Task: estimate the PBEsol result for Ga2Se3 (R-3c).
Answer: bulk modulus 74 GPa
In experiments on Ga2Se3 (Cc), the bulk modulus is 51 GPa (powder, high-pressure X-ray diffraction).

Q: What does PET-OMAD-S (machine-learned potential) give for SrPb (Cmcm)?
A: The bulk modulus is 27 GPa.